First-principles data

Sb4SeS5 (space group P21/m) by vdW-DF-cx → volume 24.0 Å³/atom
cobalt(II) telluride (CoTe) (space group P6$_3$/mmc, no. 194) by PBEsol → volume 17.0 Å³/atom
diamond-cubic germanium by optB88-vdW → volume 24.3 Å³/atom [experiment: volume = 22.64 Å³/atom (298 K, diffraction)]
ZrSnSe$_4$ (space group Cmmm, no. 65), 4.5 GPa by PBEsol → volume 25.0 Å³/atom
Zr$_2$AsO (space group R$\bar{3}$m, no. 166), 7.5 GPa by LDA → volume 14.6 Å³/atom
BaMnSe$_2$ (space group R$\bar{3}$m, no. 166), 6 GPa by PBE → volume 25.0 Å³/atom
CoCu$_3$Al$_3$ (space group Imm2, no. 44) by MACE-MPA-0 (machine-learned potential) → volume 12.8 Å³/atom
ordered In$_{0.5}$Ga$_{0.5}$As$_{0.5}$P$_{0.5}$ (space group Cm, no. 8), (010) biaxial strain, ε = -2% by PET-OMat-S (machine-learned potential) → volume 24.5 Å³/atom
ordered Cd$_{0.5}$Zn$_{0.5}$S$_{0.5}$Se$_{0.5}$ (space group Pmm2, no. 25), under uniaxial strain of -1.6% in the [001] direction by Stillinger-Weber (force field) → volume 23.6 Å³/atom
ordered Ga$_{0.5}$Al$_{0.5}$P (space group P3m1, no. 156) by PBE → volume 21.0 Å³/atom
Nb$_4$Cr$_4$CN$_3$ (space group Amm2, no. 38) by SevenNet-0 (machine-learned potential) → volume 11.4 Å³/atom
GeSi$_2$ (space group Cm, no. 8), under uniaxial strain of +0.75% in the [001] direction by PBE → volume 21.6 Å³/atom
InAlO$_3$ (space group R32, no. 155), under uniaxial strain of +3% in the [1$\bar{1}$00] direction by PBEsol → volume 10.7 Å³/atom
RuCoSi$_4$ (space group R$\bar{3}$m, no. 166) by PBEsol → volume 13.7 Å³/atom
PdAuAgBi (space group R-3m), at 10 GPa by PBEsol → volume 17.4 Å³/atom
cotunnite-type calcium hydride, (010) biaxial strain, ε = -1.6% by PBE → volume 11.6 Å³/atom [experiment: unstrained CaH2 (Pnma): volume = 12.23 Å³/atom (293 K, diffraction)]
zinc-blende gallium nitride by LDA → volume 11.2 Å³/atom [experiment: GaN (P63mc): volume = 11.52 Å³/atom (diffraction)]
NaKGeF$_6$ (space group F$\bar{4}$3m, no. 216) by PBEsol → volume 15.1 Å³/atom
NbP (space group P63/mmc), started as NiAs type by PBEsol → volume 15.5 Å³/atom
ordered Ga$_{0.5}$Al$_{0.5}$N (space group P3m1, no. 156), (0001) biaxial strain, ε = +2.4% by PBE → volume 11.6 Å³/atom
Ga3Al3NAs5 (space group Pmm2) by PET-OMAD-S (machine-learned potential) → volume 20.5 Å³/atom
Co$_4$NiGe$_{10}$ (space group I4/mmm, no. 139) by SevenNet-l3i5 (machine-learned potential) → volume 14.8 Å³/atom
Zn$_4$Ga$_2$O$_7$ (space group P6$_3$/mmc, no. 194) by PBEsol → volume 11.2 Å³/atom
Ti$_4$NbN$_5$ (space group C2/m, no. 12), under uniaxial strain of +2% in the [100] direction by PBE → volume 9.9 Å³/atom